First-principles data

Task: estimate the DFT (r2SCAN) result for monoclinic Cu2SiS3 (T = 300 K).
Answer: cubic forces at classical thermal displacements percent of harmonic 21, four phonon percent of heat carrying phonons scattering 12 and tunnelling percent of conductivity 3

Task: estimate the HSE06+SOC result for electrons in Ga8As7N (F-43m).
Answer: Seebeck coefficient at 300 K (doping 1e+18 per cm³) -45 μV/K, Seebeck coefficient at 300 K (doping 1e+19 per cm³) -64 μV/K and Seebeck coefficient at 300 K (doping 1e+20 per cm³) -54 μV/K

Task: estimate the DFT (r2SCAN) result for rhombohedral Ba2CaB6O12 (No. 167).
Answer: volume 12.5 Å³ per atom
Measurements on Ba2CaB6O12 (R-3) find a volume of 12.48 Å³/atom (diffraction).

Q: What does r²SCAN+U and HSE06 give for triclinic CrNbF6 (No. 2)?
A: The static dielectric constant is 6.5.